hexagonal iron diboride (P6/mmm)
functional: DFT-LDA
net magnetization: 0.18 μ_B/atom

cubic Y4Co7Ge6 (Im-3m)
functional: GGA-PBE
net magnetization: 0.00 μ_B/atom

MnFeGaAs (P21), +2.25% biaxial strain in the (010) plane
functional: GGA-PBE
net magnetization: 0.77 μ_B/atom

orthorhombic Co2PtNi (Cmmm)
functional: DFT-LDA
net magnetization: 1.11 μ_B/atom

orthorhombic HfVN2 (Pmmm), biaxially strained by -2.25% in the (001) plane
functional: GGA-PBE
net magnetization: 0.00 μ_B/atom

rhombohedral RuCo3GeSi3 (R3)
functional: r2SCAN meta-GGA
net magnetization: 0.15 μ_B/atom

hexagonal MnFeGe (P6_3/mmc)
functional: GGA-PBEsol
net magnetization: 0.94 μ_B/atom

tetragonal perovskite potassium chromium trifluoride
functional: PBEsol+U
net magnetization: 0.80 μ_B/atom

orthorhombic MgNiGeO4 (Imma)
functional: r2SCAN meta-GGA
net magnetization: 0.00 μ_B/atom

antiperovskite Mn3GaC, magnetic ordering: ferromagnetic
functional: BLYP
net magnetization: 0.77 μ_B/atom
measured: Mn3GaC (Pm-3m): saturation moment per atom = 0.6622 μB (powder, in a saturating field, 4.2 K, high-field magnetisation)

rhombohedral TiScAl2O6 (R3)
functional: revPBE
net magnetization: 0.10 μ_B/atom

orthorhombic IrCo3 (Cmmm)
functional: RPBE
net magnetization: 1.38 μ_B/atom

orthorhombic MnFe2Ni3 (Pmma), +0.75% strain applied along the [001] axis
functional: GGA-PBE
net magnetization: 1.58 μ_B/atom

orthorhombic CuZnSn4O10 (Amm2)
functional: GGA-PBEsol
net magnetization: 0.06 μ_B/atom

CoMoS2Se2, sheet
functional: GGA-PBEsol
net magnetization: 0.16 μ_B/atom

cubic Fe4As (P-43m)
functional: r2SCAN meta-GGA
net magnetization: 2.22 μ_B/atom

Nb3Mn3Al2 (R3m)
functional: GGA-PBEsol
net magnetization: 0.50 μ_B/atom

L10 FePd (P4/mmm), spins alternating (110) planes
functional: r2SCAN+rVV10
net magnetization: 0.00 μ_B/atom
measured: Fe0.5Pd0.5 (alloy, Fm-3m): saturation moment per atom = 1.586 μB

tetragonal MgMnO2 (P4/mmm)
functional: GGA-PBEsol
remark: not the ground state
net magnetization: 0.79 μ_B/atom

tetragonal TiVO4 (I-4m2), biaxially strained by -1.5% in the (001) plane
functional: DFT-LDA
net magnetization: 0.14 μ_B/atom

cubic NaMnH3 (Pm-3m), +1.5% equibiaxial strain in (111), other strain components zero
functional: MS2
remark: not the ground state
net magnetization: 0.00 μ_B/atom

rhombohedral Co3Au3Sn2 (R-3m)
functional: LDA (VWN)
net magnetization: 0.44 μ_B/atom

orthorhombic CoAg (Cmmm)
functional: GGA-PBEsol
net magnetization: 0.89 μ_B/atom

tetragonal Zr4Cr2C3N3 (P4mm), magnetic ordering: ferromagnetic
functional: DFT-LDA
remark: doubtful: the run may have ended in a false, metastable or unconverged electronic or spin state
net magnetization: 0.00 μ_B/atom

MnCoTe2S2 (Pm)
functional: GGA-PBE
net magnetization: 0.29 μ_B/atom

hexagonal CaHfNi10 (P6/mmm)
functional: GGA-PBEsol
net magnetization: 0.21 μ_B/atom

orthorhombic GdGa (Cmcm), biaxially strained by +0.5% in the (001) plane
functional: GGA-PBEsol
net magnetization: 3.74 μ_B/atom

Ni9Al2Ge (P-3m1)
functional: r2SCAN meta-GGA
net magnetization: 0.18 μ_B/atom

hexagonal CoPd (P-6m2), +2.4% strain applied along the [11-20] axis
functional: r2SCAN meta-GGA
net magnetization: 1.16 μ_B/atom
measured: unstrained CoPd (alloy, Fm-3m): saturation moment per atom = 1.165 μB (magnetic induction)

tetragonal barium iron niobate (P4/mmm)
functional: GGA-PBE
remark: not the ground state
net magnetization: 0.41 μ_B/atom

rhombohedral KTiPBr (R3m)
functional: DFT-LDA
net magnetization: 0.25 μ_B/atom

orthorhombic Cr2O3S3 (Cmm2)
functional: PBE+D3(BJ)
net magnetization: 0.50 μ_B/atom